Calculated properties

compound	symmetry	system	theory	remark	result	observed
trigonal GaAlN2	#156	uniaxially strained by +1.2% along [11-20]	r2SCAN	-	effective mass of electrons 0.25 m0	-
Sc2PtGa	P4/mmm	-	r2SCAN	-	D(E) averaged from about 0.2 eV below to about 0.2 eV above EF 0.404 states/eV per atom; Fermi-surface average of vF 5.591 10⁵ m/s; Voigt-Reuss-Hill Poisson ratio ν_VRH 0.315; longitudinal sound velocity vl (polycrystalline) 4.617 km/s; polycrystalline shear wave velocity 2.400 km/s; ΘD (elastic) 303.7 K	-
tetragonal AlFeSc2C	#123	3 GPa	r2SCAN	-	lattice parameter a 4.506 Å; cell parameter along the c axis 3.622 Å; density ρ 4.171 g/cc; ⟨dNN⟩ 2.204 Å; shortest Fe nearest-neighbour distance 1.811 Å; maximum first-shell Fe–neighbour separation r_max 1.811 Å	-
tetragonal Co4MnGe6	#121	-	r2SCAN	-	lattice parameter a 6.080 Å; cell parameter along the c axis 8.577 Å; density ρ 7.610 g/cc; ⟨dNN⟩ 2.327 Å	-
Hf3Ta2WN6	P3m1	-	AM05	-	computed bandgap energy 0.0 eV	-
C14H24Si2	C2/m	at 1 GPa	AK13	doubtful	orientationally averaged effective hole mass (harmonic average) 4.536 m0	-
C28H12F4N4O2S2	P-1	at 3 GPa	HSE06+D3	-	maximum first-shell F–neighbour separation r_max 1.328 Å; volume change -14.22 %	-
β-TeO2	-	uniaxially strained by +0.8% along [001]	rev-vdW-DF2	-	effective mass of electrons 0.51 m0	-
Ba2RuPbS6	P4/mmm	-	r2SCAN+SOC	-	magnetic moment per atom 0.3 μB per atom	-
orthorhombic Pt3TcO6	#65	-	rev-vdW-DF2	-	mean atomic volume 12 Å^3/atom	-
rhombohedral VAu3S3Te	#160	-	PBEsol	-	orientationally averaged effective hole mass (harmonic average) 0.484 m0; Voigt–Reuss–Hill shear modulus 18.27 GPa; aggregate Young's modulus Y (VRH) 47.33 GPa; stiffness matrix element C11 67.14 GPa; stiffness matrix element C12 27.95 GPa	-
trigonal Hg6Cd2S5Se3	#156	lattice fixed to that of Mg2Hg6S5Se3	r2SCAN	-	⟨dNN⟩ 2.566 Å; average Cd-site bond length (4 nearest neighbors) 2.567 Å	-
tetragonal CuIr6Fe	#123	-	r2SCAN+SOC	-	magnetic moment per atom 0.6 μB per atom	-
monoclinic TlH2N	#11	(001)-plane biaxial strain: +1%	B1WC	doubtful: a label or description may not fit the structure that was computed	computed bandgap energy 1.5 eV	-
rhombohedral TlIr2Sc4	#166	-	N12	-	enthalpy of formation -0.5 eV per atom	-
rhombohedral BeNaKGeCl6	#146	(0001)-plane biaxial strain: -1%	PBEsol	-	total energy per atom referenced to zero strain 0.538 meV per atom; mean in-plane stress (negative in compression) -0.213 GPa; orientationally averaged effective hole mass (harmonic average) 3.596 m0	-
Ge3Si3N8	C2	on the lattice of Sn3Si3N8	HSE06	doubtful	orientationally averaged effective hole mass (harmonic average) 1.412 m0	-
tetragonal AgCaTeF	#129	-	PET-MAD-S 1.6 (machine-learned potential)	-	mean atomic volume 21 Å^3/atom	-
Ti2Ta2Nb2C3	C2/m	-1.5% uniaxial strain along [100]	r2SCAN	-	maximum first-shell C–neighbour separation r_max 2.198 Å; mean transverse strain ε_trans 0.582 %	-
C6H4S4	P-1	at 1.5 GPa	PBEsol+D3	doubtful	effective mass of electrons 3.22 m0	-
orthorhombic C2Br3N	#36	3 GPa	TASK	-	effective mass of electrons 1.23 m0	-
tetragonal BeZn3N2O	#123	-	HISS	doubtful	computed bandgap energy 0.7 eV	-
monoclinic C5H8Se3	#15	-	r2SCAN+D3(BJ)	-	enthalpy of formation 0.0 eV per atom	-
trigonal VMo2Se2Te4	#156	(0001)-plane biaxial strain: +2%	rev-vdW-DF2	-	mean atomic volume 25 Å^3/atom	-
hexagonal AuHf4GeC2	#187	-	rev-vdW-DF2	-	computed bandgap energy 0.0 eV	-
rhombohedral Al3Ga5As8	#160	+1% [11-20] uniaxial strain, lateral dimensions fixed	PET-MAD-S 1.6 (machine-learned potential)	-	total energy per atom referenced to zero strain 0.868 meV per atom; uniaxial stress (+ tensile, − compressive) 1.224 GPa	-
YbZnSbF	P4/nmm	-	PBEsol	-	mean atomic volume 18 Å^3/atom	-
Mg2ZrCu4Ge	P4/mmm	-	PBEsol	-	enthalpy of formation -0.1 eV per atom	-
monoclinic Re2HfS3Se2Te	#8	(001) biaxial strain, ε∥ = -2.4%, ε⊥ = 0	rev-vdW-DF2	doubtful: two programs disagree under rev-vdW-DF2	total energy per atom referenced to zero strain 15.96 meV per atom	-
orthorhombic ZnSiSbAs	#24	-	r2SCAN	-	mean atomic volume 24 Å^3/atom	-
FePdPtAu5	Pmm2	-	PBEsol	not the ground state	min. optical phonon freq. at Γ (imag. as negative) 54.77 cm^-1	-
orthorhombic PbCsBr3	#62	-	PBEsol	-	mean atomic volume 37 Å^3/atom	volume = 39.66 Å³/atom (293 K, diffraction)